DFT results

crystal, symmetry, system, method, remark, result, lab value
NaTaF3, Imma, -, DFT-LDA, "doubtful: the cells may be in different spin or electronic states, so their differences needn't come from the stated change", computed band gap 0.0 eV, -
MoCo2NiSi5, Cm, +1% uniaxial strain along [001], MACE-MPA-0 (machine-learned potential), -, volume per atom 14 Å³ per atom, -
RhAg6, I4/mmm, -, HSE06 hybrid DFT, -, magnetization M 0.1 μ_B/atom, -
La2RhPt3Si4, P-4m2, -, GGA-PBEsol, -, formation enthalpy -1.2 eV/atom, -
NaAg2AlCl6, R3, biaxially strained by +2.4% in the (10-10) plane, r2SCAN meta-GGA, -, lattice parameter c 17.74 angstrom; ρ_calc 3.493 g/cm³; mean nearest-neighbor separation 2.434 angstrom; distance from silver to the closest atom in its first coordination shell 2.604 angstrom; d_max from Ag to its first coordination shell 3.064 angstrom; relative change in the (10-10) interplanar spacing -2.325 %, -
Ti4CoCu3, I4mm, biaxially strained by +0.8% in the (001) plane, HSE06 hybrid DFT, -, DOS within ~0.2 eV of EF 0.549 states/eV per atom; E_strained − E_unstrained 0.931 meV/atom; ⟨σ∥⟩ (tension positive) 1.153 GPa, -
C10H5ClF2P2OS, P-1, -, rVV10, doubtful: the result may have an error that comes from the set-up or the analysis, average distance from the P site to the atoms in its nearest-neighbour shell 1.644 angstrom, -
NpOSe, P4/nmm, "+2.4% [100] uniaxial strain, lateral dimensions fixed", TASK, -, maximum atom-resolved spin moment 3.382 μB, -
SrAu3Ni2, P6/mmm, -, AM05, -, DOS within ~0.2 eV of EF 0.618 states/eV per atom; spin polarisation in the vicinity of the Fermi level -11.71 %; maximum atom-resolved spin moment 0.090 μB, -
BiTlF6, Fm-3m, "+2.4% [001] uniaxial strain, lateral dimensions fixed", GLLB-SC, doubtful: the differences between the cells may be largely numerical noise or rounding, orientationally averaged effective hole mass (harmonic average) 0.849 mₑ, -
InGaP2, P3m1, biaxially strained by -3% in the (0001) plane, GLLB-SC, -, electron effective mass 0.14 mₑ, "InGaP2 (alloy, F-43m): electron mass 0.092 m_e (film, optically detected cyclotron resonance)"
SiC (silicon carbide), P3m1, -, GGA-PBEsol, -, static dielectric constant ε0 11, SiC (phase not stated): static permittivity 10.2 (300 K)